AM05 gives rhombohedral bismuth(III) telluride [R3̄m, #166] (remark: it relaxed far from the starting structure) a length of lattice vector a of 4.368 Å and a lattice parameter c of 45.776 Å. As measured, it has a = 4.383, c = 30.487 Å (hexagonal). revPBE+D3 predicts that orthorhombic strontium metaplumbate has a length of lattice vector a of 6.064 Å, a b lattice parameter of 8.406 Å and a lattice parameter c of 5.905 Å. In experiments on it, a = 5.952 Å (14 K, powder XRD, on the paper's own axes). r2SCAN+D4 gives BaTi5O11 [P21/c] a length of lattice vector a of 7.527 Å, a b lattice parameter of 14.054 Å, a lattice parameter c of 9.913 Å and a β angle of 130.26 °. r2SCAN gives c-trizirconium tetranitride [I4̄3d, #220] a length of lattice vector a of 6.777 Å. In the lab, Zr3N4 (I-43d) shows a = 6.74 Å (cubic (c-Zr3N4)). vdW-DF3-opt2 gives sulvanite Cu3NbSe4 [P-43m] a length of lattice vector a of 5.624 Å. In the lab, it shows a = 5.654 Å (powder). revPBE+D3 gives spinel cadmium indium oxide [Fd3̄m, #227] a length of lattice vector a of 9.264 Å. Experiment gives CdIn2O4 (Fd-3m) a = 9.166 Å (spinel, powder). vdW-DF-cx predicts that hexagonal close-packed zinc metal has a length of lattice vector a of 2.603 Å and a lattice parameter c of 4.920 Å. In experiments on Zn (P63/mmc), a = 2.665, c = 4.947 Å (293 K). r2SCAN0 gives 3R-CuLaO₂ a length of lattice vector a of 3.832 Å and a lattice parameter c of 16.955 Å. In the lab, it shows a = 3.833, c = 17.092 Å (delafossite).